DFT results

BaAcGaO4 (I4mm) was studied in HSE, where its calculated E_g^dir equals 4.652 eV.
Within HSE, Al1 B2 Ga1 P4 (No. 38) (with the lattice vectors of GaAlB₂As₄) is found to have a calculated E_g^dir of 1.815 eV.
Mg2 P3 Sb1 Si2 (No. 5) was studied in DD-r2SCANH, where its calculated E_g^dir equals 1.793 eV.
NaLaIn2Br6 (R3) was studied in HSE, where its calculated E_g^dir equals 4.303 eV.
Within rVV10, Cl2 Se2 Th1 (No. 12) (+1.5% (001) biaxial strain) is found to have a calculated E_g^dir of 0.781 eV.
Experiment gives Al1 In3 P4 (alloy, P63mc) a band gap of 2.05 eV (nanostructure, 300 K, cathodoluminescence). Within DD-r2SCANH, Al1 In3 P4 (No. 160) is found to have a calculated E_g^dir of 2.033 eV.
Br6 Ge1 Na2 Sr1 (No. 146) (with the lattice vectors of Na₂SrSnBr₆) was studied in r²SCAN, where its calculated E_g^dir equals 3.984 eV.
Within optB86b-vdW, Al1 As1 Ga4 P4 (No. 44) (+1.6% (010) biaxial strain) is found to have a calculated E_g^dir of 1.227 eV.
Within r2SCANh, Cs1 F6 La1 Pb1 (No. 143) is found to have a calculated E_g^dir of 6.612 eV.
Within HSE, Mg1 N2 Zr1 (No. 166) is found to have a calculated E_g^dir of 3.224 eV.
As measured, unstrained ScNbO4 (monoclinic wolframite-type, P2/c) has a band gap of 4.8 eV (powder, UV-vis diffuse reflectance). Within r2SCAN0, wolframite-type ScNbO₄ (No. 13) (+1% (001) biaxial strain) is found to have a calculated E_g^dir of 6.264 eV.
Si4 Sn1 (No. 44) (with the lattice vectors of GeSi₄) was studied in HSE, where its calculated E_g^dir equals 0.730 eV.
Experiment gives InAs (wurtzite, P63mc) a band gap of 0.44 eV (nanostructure, 300 K, polarized photocurrent spectroscopy). Within r2SCAN+D3(BJ)-ATM+SOC, 2H-InAs (remark: doubtful: the gap is so narrow that the bands may be crossed or inverted) is found to have a calculated E_g^dir of 0.103 eV.
Within HSE, chalcopyrite BeSiN₂ (-1.5% (100) biaxial strain) is found to have a calculated E_g^dir of 4.755 eV.
Within HSE, Al1 I1 O6 Ra1 (No. 149) is found to have a calculated E_g^dir of 4.719 eV.
K2NiF4-type Ca₂SiO₄ (-1% (100) biaxial strain) was studied in HSE, where its calculated E_g^dir equals 6.974 eV, its energy relative to the unstrained structure equals 2.278 meV atom⁻¹ and its average in-plane normal stress (+ tensile, − compressive) equals -3.518 GPa.
Within HSE, F6 Ge1 Li2 (No. 162) (with the lattice vectors of Li₂SnF₆) is found to have a calculated E_g^dir of 8.655 eV.
Measurements on unstrained O6 V2 Zn1 (C2/m) find a smallest direct gap of 2.6 eV (powder, diffuse reflectance). Within N12-SX, O6 V2 Zn1 (No. 5) (under +5.4% shear between [010] and [001]) is found to have a calculated E_g^dir of 4.108 eV.
Experiment gives unstrained Ga1 Sb1 (F-43m) a band gap of 0.67 eV. Within HSE, Ga1 Sb1 (under +3.6% shear between [001] and [110]) is found to have a calculated E_g^dir of 0.648 eV, an energy relative to the unstrained structure of 5.337 meV atom⁻¹ and a shear stress of 1.658 GPa.
Within HSE, Cd1 Mg2 O3 (No. 187) (with the lattice vectors of Mg₂ZnO₃) is found to have a calculated E_g^dir of 2.762 eV.
F8 Si1 Sr2 (No. 12) was studied in TM, where its calculated E_g^dir equals 6.563 eV.
Ge3 Si11 (No. 119) was studied in HSE, where its calculated E_g^dir equals 1.048 eV and its reciprocal of the direction-averaged inverse hole effective mass equals 0.208 mₑ.
Within B3LYP, Al1 Se3 Te1 Tl1 Zn1 (No. 1) (-1.5% biaxial strain parallel to (001), zero out-of-plane strain) is found to have a calculated E_g^dir of 1.567 eV, an energy relative to the unstrained structure of 3.176 meV atom⁻¹ and an average in-plane normal stress (+ tensile, − compressive) of -1.184 GPa.
Within optPBE-vdW, Be2 P3 Sb1 Si2 (No. 5) is found to have a calculated E_g^dir of 0.987 eV.